Simulation summary

Crystal  Symmetry  System  Method  Remark  Result  measured
ScInSe2  P63/mmc  +1% biaxial strain in the (0001) plane  evGW@r²SCAN  -  computed smallest direct gap 2.545 eV  -
MgSnPBi  I2_12_12_1, no. 24  -  r²SCAN  without LO-TO splitting  ω_max(Γ) 332 cm-1  -
RbCdInI6  P312, no. 149  -  HLE17  doubtful  m_h* (harmonic average over directions) 1.683 mₑ  -
ZrNbGa4  F-43m, no. 216  -  r²SCAN  -  density 7.929 g/cm3; avg. NN distance r_NN 2.725 Å; a 7.293 Å; mean separation ⟨d⟩ between gallium and its 6 closest neighbors 2.578 Å  -
magnesium orthosilicate  P-3m1, no. 164  uniaxial strain ε = +1.2% along [11-20]  GGA-PBEsol  without LO-TO splitting  ω_max(Γ) 955 cm-1  unstrained Mg2SiO4 (Fd-3m): highest zone-centre phonon 834 cm⁻¹ (Raman)
InGa2P2Sb  Imm2  -  r²SCAN  -  electron effective mass m* 0.07 mₑ  -
WTe2O8  P-3m1, no. 164  -  TASK  -  near-Fermi-level density of states (DOS, window half-width ≈ 0.4 eV) 0.203 states/eV per atom  -
BaTi2N3  Immm, no. 71  -  r²SCAN  -  volume 13.4 Å³/atom  -
4H-silicon carbide  -  +3% shear deformation between [0001] and [1-100]  HSE  -  computed smallest direct gap 4.329 eV; strain energy E_s 4.939 meV atom⁻¹; shear stress 5.122 GPa  unstrained SiC (cubic, F-43m): smallest direct gap 6.0 eV (300 K)
PdSi2P3  Imm2, no. 44  -  optPBE-vdW  doubtful: it includes the strain energy of another functional's geometry  E_form -0.24 eV/atom  -
Mo2RhCu  Pmmm  on the lattice of Mo2RhPt  GAM  -  near-Fermi-level density of states (DOS, window half-width ≈ 0.2 eV) 0.772 states/eV per atom; mean Fermi velocity ⟨v_F⟩ 3.852 10⁵ m/s  -
In3Al3NP5  P3m1, no. 156  uniaxial strain ε = +1% along [1-100]  r²SCAN  -  strain energy E_s 0.712 meV atom⁻¹; σ_uniaxial (tensile > 0) 1.115 GPa  -
BaHN  I4mm  -  SevenNet-l3i5 (machine-learned potential)  -  elastic stiffness c44 14.07 GPa; Poisson's ratio (Voigt–Reuss–Hill average) 0.258; longitudinal sound velocity v_l (polycrystalline) 3.692 km s⁻¹; speed of sound (shear waves, polycrystal) 2.108 km s⁻¹; Debye temperature Θ_D from the average sound velocity 263.7 K  -
Zr2InC  R3m, no. 160  -  HSEsol  -  minimum optical phonon frequency ω_min at the Γ point (imaginary modes negative) 85.47 cm-1  -
Fr2AsCl5  I4mm, no. 107  +1.5% biaxial (001) strain at constant perpendicular cell length  GGA-PBEsol  -  strain energy E_s 1.070 meV atom⁻¹; mean in-plane stress σ_∥ (positive = tensile) 0.292 GPa  -
Ta2NbSb  P42/mmc  -  optB88-vdW  doubtful: it includes the strain energy of another functional's geometry  E_form -0.02 eV/atom  -